First-principles data

rhombohedral Li2Co3NbO8 [R-3m, No. 166], ε_[1-100] = -2%, uniaxial by DFT-PBE -> a-axis lattice constant 5.759 Å, lattice parameter c 14.09 Å, crystal density 4.997 g cm⁻³, mean nearest-neighbour (NN) spacing 1.920 Å, shortest Co–neighbor distance in the first coordination shell 1.915 Å, maximum first-shell bond length around cobalt 1.953 Å
bulk Janus 3R-MoSSe by PBE+D3(BJ) -> average volume per atom 18.3 Å³/atom
trigonal CaSnPbCl6 [P312, No. 149], ε_biax = +1.2% in the (0001) plane by revTPSS -> directional harmonic mean hole mass ⟨1/mh*⟩⁻¹ 0.852 m_e
orthorhombic FeCoPdNi [Pmmm, No. 47] by DFT-PBEsol -> total magnetic moment per atom 1.38 Bohr magnetons per atom [experiment: Fe0.25Co0.25Ni0.25Pd0.25 (alloy, Fm-3m): saturation moment per atom 1.458 μB (50 K, isothermal magnetization curve)]
AlBN2 [P3m1], -4.5% biaxial strain in the (0001) plane by DFT-PBEsol -> computed energy band gap 3.20 eV
trigonal trimagnesium diarsenide, ε_biax = +1% in the (10-10) plane by PBE+D3(BJ) -> directional harmonic mean hole mass ⟨1/mh*⟩⁻¹ 0.152 m_e, energy relative to the unstrained structure 1.248 meV/atom, mean in-plane normal stress in the tension-positive convention 0.951 GPa
trigonal GaAlBP3 [P3m1, No. 156] by DFT-r2SCAN -> average volume per atom 17.5 Å³/atom
α-Zr [P63/mmc] by DFT-PBEsol -> DOS within ~0.2 eV of EF 1.132 states/eV per atom, Fermi-surface average of vF 3.246 10⁵ m/s, G_Hill 31.68 GPa, modulus of elasticity (Hill average) 85.86 GPa, total energy with respect to the P6/mmm structure 9.89 meV/atom, ν (Hill average) 0.355 [experiment: shear modulus 36.4 GPa (α, hcp), Young's modulus 99 GPa (α (hcp)), Poisson's ratio 0.34 (298 K)]
tetragonal BaTiO3 [P4mm], -0.5% uniaxial strain along [001] by DFT-HSE06 -> computed minimum direct band gap 3.772 eV [experiment: unstrained BaTiO3 (tetragonal, P4mm): smallest direct gap 3.13 eV (single crystal, 298 K, from k^2 extrapolation, optical absorption edge)]
cubic copper monofluoride [F-43m, No. 216] by SevenNet-l3i5 (machine-learned potential) -> average volume per atom 14.0 Å³/atom
rhombohedral ZrNiSi4 [R-3m, No. 166] by DFT-PBEsol -> computed energy band gap 0.00 eV
monoclinic Zn2Ge2AsP3 [C2, No. 5], at 3 GPa by SCAN -> CBM effective mass 0.37 m_e
monoclinic ordered MoSe1.25S0.75 [Cm, No. 8], ε_[010] = +1%, uniaxial by LAK -> directional harmonic mean hole mass ⟨1/mh*⟩⁻¹ 0.823 m_e
wurtzite magnesium monosulfide [P63mc, No. 186] by DFT-PBEsol -> average volume per atom 22.5 Å³/atom [experiment: MgS (Fm-3m): volume 17.61 Å³/atom (diffraction)]
orthorhombic Co6GeSi5 [Pmm2, No. 25] by DFT-PBE -> total magnetic moment per atom 0.17 Bohr magnetons per atom
wurtzite GaSb [P63mc], -1.5% uniaxial strain along [11-20], other dimensions held by DFT-PBEsol -> lowest zone-center optical phonon frequency (negative if imaginary) 35.57 1/cm
monoclinic Ge2Sn2S3Se [Cm, No. 8] by SevenNet-l3i5 (machine-learned potential) -> G_Hill 14.12 GPa, modulus of elasticity (Hill average) 37.03 GPa, ν (Hill average) 0.311, polycrystalline P-wave velocity 3.296 km/s, transverse wave speed cT in a polycrystalline solid 1.725 km/s, θD from elastic constants 198.0 K
trigonal Ir2TlPb2 [P-3m1, No. 164], ε_[0001] = +1.2%, uniaxial by DFT-PBE -> DOS at EF 0.347 states/eV per atom
cubic CsO4Cl by DFT-PBE -> lowest zone-center optical phonon frequency (negative if imaginary) 22.91 1/cm
orthorhombic NiAuSn8 [C222, No. 21], under biaxial strain of +2% in the (001) plane, other dimensions fixed by DFT (LDA) -> mean nearest-neighbour (NN) spacing 2.710 Å, shortest Ni–neighbor distance in the first coordination shell 2.693 Å, maximum first-shell bond length around nickel 2.694 Å
trigonal Al3AsBi2 [P3m1, No. 156] by DFT-PBEsol -> average volume per atom 28.8 Å³/atom
monoclinic ScTl2GaSe4 [P2/m, No. 10] by DFT-PBE -> computed energy band gap 0.00 eV
SnSSe, sheet, +2.4% biaxial strain in its plane by MACE-MPA-0 (machine-learned potential) -> lowest zone-center optical phonon frequency (negative if imaginary) 133.5 1/cm
hexagonal Ir11Ni [P-6m2, No. 187], at 6 GPa by DFT-r2SCAN -> DOS within ~0.4 eV of EF 1.168 states/eV per atom
tetragonal Pb2ZrNbO6 [P4/mmm, No. 123], ε_[110] = -1.5%, uniaxial by DFT-PBEsol -> DOS within ~0.2 eV of EF 0.326 states/eV per atom, energy relative to the unstrained structure 1.573 meV/atom, uniaxial stress σ (positive in tension) -2.253 GPa
rhombohedral SrSnHfZrO6 [R3m, No. 160] by DFT-PBEsol (remark: doubtful: it includes the strain energy of another functional's geometry) -> formation enthalpy -2.94 eV atom⁻¹
Ni5Zn4Ga [P4/m] by DFT-r2SCAN -> DOS within ~0.2 eV of EF 0.488 states/eV per atom
Sr2BiVO6 [P4/mmm] by DFT-PBEsol (remark: not the ground state) -> average volume per atom 13.9 Å³/atom
monoclinic Cd6SSe2Te3 [Cm, No. 8], under biaxial strain of -2.25% in the (001) plane, other dimensions fixed by HSE06@PBE -> computed energy band gap 1.01 eV
cubic MoOS [F-43m, No. 216], applied [001]–[110] shear of +3.6% by DFT-PBE -> mean nearest-neighbour (NN) spacing 2.354 Å, shortest Mo–neighbor distance in the first coordination shell 2.335 Å, maximum first-shell bond length around molybdenum 2.462 Å
tetragonal tungstic oxide [P4/nmm, No. 129], ε_biax = +1.6% in the (001) plane by WC -> lowest zone-center optical phonon frequency (negative if imaginary) -235.1 1/cm
Sr2ZrHfO6 [Pmm2] by SevenNet-0+D3(BJ) (machine-learned potential) (remark: without LO-TO splitting) -> ω_max(Γ) 784 1/cm